Computed values

Crystal & Symmetry & Case & Method & Result & measured \\
\hline
K4Mn2O5 & P21/c, No. 14 & - & PBE+U & cell parameter a 6.473 Å; cell parameter along the b axis 6.194 Å; lattice parameter c 10.06 Å; conventional unit-cell parameter β 104.1 deg & - \\
TiGeSi2O8 & P3m1, No. 156 & at 10 GPa & DFT-r2SCAN & cell parameter a 5.272 Å; lattice parameter c 9.073 Å; density 2.317 g/cm3; mean nearest-neighbor separation 1.626 Å; shortest bond length from Si to its first coordination sphere 1.580 Å; largest Si–ligand distance in the first coordination shell 1.596 Å & - \\
Ga2BAs3 & P3m1, No. 156 & at 1 GPa & DFT-r2SCAN & cell parameter a 3.795 Å; lattice parameter c 9.384 Å; density 5.319 g/cm3; mean nearest-neighbor separation 2.256 Å; shortest bond length from As to its first coordination sphere 2.064 Å; largest As–ligand distance in the first coordination shell 2.436 Å & - \\
Sc3Al2N5 & C2/m, No. 12 & -1.5% biaxial strain in the (100) plane & DFT-r2SCAN & cell parameter a 10.18 Å; cell parameter along the b axis 3.034 Å; lattice parameter c 7.415 Å; density 4.287 g/cm3; mean nearest-neighbor separation 2.098 Å; shortest bond length from N to its first coordination sphere 2.058 Å & - \\
alpha-LiAlO2 & - & -2.4% biaxial strain in the (0001) plane & DFT-PBEsol & cell parameter a 2.736 Å; lattice parameter c 14.27 Å; density 3.550 g/cm3; mean nearest-neighbor separation 1.935 Å; shortest bond length from O to its first coordination sphere 1.890 Å; largest O–ligand distance in the first coordination shell 2.072 Å & unstrained LiAlO2 (α, R-3m): a = 2.799, c = 14.18 Å, density 3.41 g/cm³ \\
WMoN2 & P-6m2, No. 187 & - & DFT-PBEsol & cell parameter a 2.832 Å; lattice parameter c 22.72 Å; density 12.96 g/cm3; mean nearest-neighbor separation 2.158 Å; shortest bond length from N to its first coordination sphere 2.148 Å; largest N–ligand distance in the first coordination shell 2.183 Å & - \\
beta-Li3VO4 & - & at 6 GPa & DFT-PBEsol & cell parameter a 6.185 Å; cell parameter along the b axis 5.315 Å; lattice parameter c 4.736 Å; density 2.896 g/cm3; mean nearest-neighbor separation 1.779 Å; shortest bond length from V to its first coordination sphere 1.705 Å & Li3VO4 (Pmn21): a = 6.326, b = 5.446, c = 4.947 Å (diffraction, on the paper's own axes) \\
AlCu & R-3m & +1.2% uniaxial strain along [0001] & DFT-PBEsol & cell parameter a 2.741 Å; lattice parameter c 12.36 Å; density 5.609 g/cm3; mean nearest-neighbor separation 2.598 Å; shortest bond length from Al to its first coordination sphere 2.598 Å; largest Al–ligand distance in the first coordination shell 2.741 Å & unstrained AlCu (η, C2/m): density 5.31 g/cm³ \\
Ti3SiO8 & P2/m, No. 10 & - & DFT-PBEsol & cell parameter a 4.491 Å; cell parameter along the b axis 2.873 Å; lattice parameter c 9.052 Å; density 4.261 g/cm3; mean nearest-neighbor separation 1.866 Å; conventional unit-cell parameter β 90.55 deg & - \\
YFe4Al8 & I4/mmm, No. 139 & - & DFT-PBE & cell parameter a 8.698 Å; lattice parameter c 5.023 Å & a = 8.72, c = 5.04 Å (CeMn4Al8 type (ordered ThMn12), X-ray diffraction) \\
Na2ZnCr2O6 & Fdd2 & - & PBE+U & cell parameter a 7.453 Å; cell parameter along the b axis 22.15 Å; lattice parameter c 7.914 Å & - \\
ZnO & P63mc, No. 186 & - & DFT-PBE & cell parameter a 3.270 Å; lattice parameter c 15.96 Å; density 5.486 g/cm3; mean nearest-neighbor separation 1.999 Å & ZnO (zincite, P63mc): density 5.606 g/cm³ \\